SnSi2Ge3 (P3m1) by HSE06 (remark: doubtful) => calculated smallest valence-to-conduction band gap at the same k-point 0.299 eV
tetragonal TaNbRu4Co2 (I4/mmm, #139) by GGA-PBEsol => C33 395.6 GPa, C44 190.1 GPa, Poisson's ratio (Voigt–Reuss–Hill average) 0.296, longitudinal acoustic velocity (polycrystalline average) 6.180 km/s, shear sound speed (polycrystalline) 3.325 km/s, Debye temperature (elastic) 465.0 K
NaCP (Cc) by GGA-PBEsol => bulk modulus B 8 GPa
hexagonal Zr3Bi (P6_3/mmc, #194) by PET-OMat-S (machine-learned potential) => formation energy from the elements -0.18 eV per atom
trigonal InGaSe2 (P3m1, #156), at 0.5 GPa by r²SCAN+D4 => calculated smallest valence-to-conduction band gap at the same k-point 0.896 eV
cubic Hf2Rh6C (Fm-3m, #225) by GGA-PBEsol => intrinsic resistivity at 300 K 18.7 μΩ·cm
NaCeSe2 (R-3m) by LDA+SOC => magnetic moment per atom 0.23 μ_B/atom
cubic MgZrPd2 (Fm-3m, #225) by BEEF-vdW => formation energy from the elements -0.67 eV per atom
cubic Mg2Ag6B (Fm-3m, #225) by GGA-PBEsol => density of electronic states g(E) within roughly 0.2 eV on either side of the Fermi level 0.248 states/eV per atom
monoclinic Cd2BN2Cl (C2/c, #15) by PET-MAD-S 1.6 (machine-learned potential) => lowest optical phonon frequency at Γ (imaginary shown as negative) 40.29 cm⁻¹
rhombohedral Cs2K2ZnP2 (R-3m, #166), +0.75% biaxial strain in the (11-20) plane by GGA-PBEsol => V/N 37.5 Å3/atom
cubic Hf4Au4InGa3 (P-43m, #215), at 2 GPa by PET-OMAD-S (machine-learned potential) => V/N 20.0 Å3/atom
In7NP6 (I-4m2) by HSE06 => calculated Eg 0.91 eV
tetragonal Y3PdAg2 (P4/mmm, #123), at 1.5 GPa by r²SCAN+SOC => density of electronic states g(E) within roughly 0.2 eV on either side of the Fermi level 0.665 states/eV per atom
orthorhombic Ba2Zn4Bi3P (C222, #21) by HSE06 => V/N 26.6 Å3/atom
orthorhombic HfCo2In (Immm, #71) by r²SCAN => calculated Eg 0.00 eV
orthorhombic Sr2CoO3 (Immm, #71), on the lattice of Ca2CoO3 by BEEF-vdW => magnetic moment per atom 0.17 μ_B/atom
Ga3Al2P2Sb3 (R3m), +4.5% shear strain between [11-20] and [1-100] by HSE06 => calculated Eg 0.47 eV
tetragonal NaBHfO4 (I-4, #82) by HISS => calculated Eg 6.69 eV
Cr2Sn3Ge (Amm2) by HSE06 => V/N 17.1 Å3/atom
tetragonal Ti2CuPb (P4/mmm, #123) by HSE06 => bulk modulus B 114 GPa
rhombohedral InAl4SbAs4 (R3m, #160), +0.5% biaxial strain in the (11-20) plane by r²SCAN => lowest optical phonon frequency at Γ (imaginary shown as negative) 39.99 cm⁻¹
trigonal GeZr4S3Se7 (P3m1, #156) by SevenNet-l3i5+D3(BJ) (machine-learned potential) => formation energy from the elements -1.18 eV per atom
trigonal HfTiGe2C4 (P3m1, #156) by MS0 => calculated Eg 1.53 eV
C11b Cr2Al, +2% uniaxial strain along [100] by r²SCAN => cell length c 8.581 Å, density 5.817 g cm⁻³, average distance from each atom to its closest neighbor 2.453 Å, shortest center-to-vertex distance in the Cr coordination polyhedron 2.369 Å, longest center-to-vertex distance in the Cr coordination polyhedron 2.369 Å, avg. transverse strain εT -0.543 %; vs lab value: unstrained Cr2Al (tetragonal, I4/mmm): a = 3.004, c = 8.648 Å; unstrained Cr2Al (I4/mmm): density 5.633 g/cm³ (X-ray)
SnO2 (Pbca) by r²SCAN+rVV10 => V/N 10.9 Å3/atom; vs lab value: SnO2 (P42/mnm): volume 11.92 Å³/atom (diffraction)
tetragonal GeSi7 (P-4m2, #115) by r²SCAN => calculated Eg 0.73 eV
cubic Ca2Ru (Fm-3m, #225) by WC => calculated Eg 0.00 eV
monoclinic BaPbC4N4S4 (C2, #5) by r²SCAN => formation energy from the elements -0.30 eV per atom
tetragonal Mg6SnAl (P4/mmm, #123) by GGA-PBEsol => bulk modulus B 46 GPa
Nb2GeC MAX phase (P6_3/mmc, #194) by GGA-PBEsol => V/N 14.1 Å3/atom
trigonal CaMg5Sb4 (P-3m1, #164) by PET-MAD-S 1.6 (machine-learned potential) => lowest optical phonon frequency at Γ (imaginary shown as negative) 44.12 cm⁻¹, isotropic average of the lattice thermal conductivity tensor at 300 K 1.251 W/(m K), phonon thermal conductivity perpendicular to the c-axis at 300 K 1.277 W/(m K), phonon thermal conductivity along the c-axis at 300 K 1.198 W/(m K), lattice thermal conductivity (κxx + κyy + κzz)/3 at 300 K with one isotope per element 1.266 W/(m K)